{"formula": "PdSi2V2", "sg": "No. 127", "case": "biaxially strained by -2.25% in the (001) plane, cell otherwise fixed", "xc": "MGGAC", "D(E) averaged from about 0.2 eV below to about 0.2 eV above E_F [states/eV per atom]": 0.800}
{"formula": "Ag4CuIn", "sg": "No. 216", "xc": "hybrid DFT (HSE06)", "D(E) averaged from about 0.2 eV below to about 0.2 eV above E_F [states/eV per atom]": 0.324}
{"formula": "SrAgAl3Ga3", "sg": "P4mm", "case": "-1.5% biaxial strain in the (100) plane, other dimensions held", "xc": "vdW-DF2", "D(E) averaged from about 0.2 eV below to about 0.2 eV above E_F [states/eV per atom]": 0.243}
{"formula": "C3Cr2Ti2", "sg": "No. 166", "xc": "DFT-PBEsol", "D(E) averaged from about 0.2 eV below to about 0.2 eV above E_F [states/eV per atom]": 0.744}
{"formula": "CuTa2W5", "sg": "No. 6", "case": "at the lattice parameters of TiTa2W5", "xc": "hybrid DFT (HSE06)", "D(E) averaged from about 0.2 eV below to about 0.2 eV above E_F [states/eV per atom]": 0.455}
{"formula": "FeAl (iron monoaluminide)", "sg": "No. 221", "case": "+2% uniaxial deformation along [110], cell otherwise fixed", "xc": "r2SCAN+SOC", "remark": "doubtful: the run may have ended in a false, metastable or unconverged electronic or spin state", "D(E) averaged from about 0.2 eV below to about 0.2 eV above E_F [states/eV per atom]": 1.118, "highest spin moment of any atom [Bohr magnetons]": 1.876, "maximum absolute site-resolved orbital moment m_orb [Bohr magnetons]": 0.067, "experiment": "unstrained FeAl (Pm-3m): ordered moment 0 μB (for Fe)"}
{"formula": "L12 TiPd3", "sg": "Pm-3m", "case": "-1% biaxial strain in the (111) plane", "xc": "DFT (LDA)", "D(E) averaged from about 0.2 eV below to about 0.2 eV above E_F [states/eV per atom]": 0.594, "⟨v_F⟩ [10⁵ m/s]": 2.016, "ΔE vs. the undeformed cell [meV/atom]": 4.372, "mean biaxial stress (tension positive) [GPa]": -5.081}
{"formula": "AgCu3Ge4Zr2", "sg": "No. 21", "xc": "revTPSS", "D(E) averaged from about 0.2 eV below to about 0.2 eV above E_F [states/eV per atom]": 0.341}
{"formula": "CdSe5Zn4", "sg": "No. 139", "xc": "GAM", "D(E) averaged from about 0.2 eV below to about 0.2 eV above E_F [states/eV per atom]": 0.307}
{"formula": "Pt3Cu4", "sg": "R3m", "case": "at 6 GPa", "xc": "OFR2", "D(E) averaged from about 0.2 eV below to about 0.2 eV above E_F [states/eV per atom]": 0.485}
{"formula": "L10 titanium aluminide", "case": "+4.5% [110]/[001] shear strain", "xc": "v2-sregTM", "D(E) averaged from about 0.2 eV below to about 0.2 eV above E_F [states/eV per atom]": 0.873, "⟨v_F⟩ [10⁵ m/s]": 3.761}
{"formula": "NiRu5W2", "sg": "No. 38", "case": "+2% (001) biaxial strain", "xc": "HSEsol", "remark": "doubtful: the average over energy may be far from the value at the Fermi level itself, and can even change the other way", "D(E) averaged from about 0.2 eV below to about 0.2 eV above E_F [states/eV per atom]": 0.455}
{"formula": "Al5Cu4", "sg": "No. 2", "xc": "hybrid DFT (HSE06)", "D(E) averaged from about 0.2 eV below to about 0.2 eV above E_F [states/eV per atom]": 0.248}
{"formula": "MoSe3Sr", "sg": "No. 221", "xc": "DFT-PBEsol", "D(E) averaged from about 0.2 eV below to about 0.2 eV above E_F [states/eV per atom]": 0.699}
{"formula": "Ga2Pu", "sg": "No. 191", "case": "+0.75% (11-20) biaxial strain", "xc": "DFT-PBEsol", "D(E) averaged from about 0.2 eV below to about 0.2 eV above E_F [states/eV per atom]": 2.079, "⟨v_F⟩ [10⁵ m/s]": 1.383, "spin polarization near E_F [%]": 70.25, "highest spin moment of any atom [Bohr magnetons]": 5.229, "ΔE vs. the undeformed cell [meV/atom]": 0.593, "mean biaxial stress (tension positive) [GPa]": 1.027}
{"formula": "CoIr", "sg": "No. 141", "xc": "optB88-vdW", "D(E) averaged from about 0.2 eV below to about 0.2 eV above E_F [states/eV per atom]": 1.277, "⟨v_F⟩ [10⁵ m/s]": 3.717, "spin polarization near E_F [%]": -19.41, "highest spin moment of any atom [Bohr magnetons]": 0.678}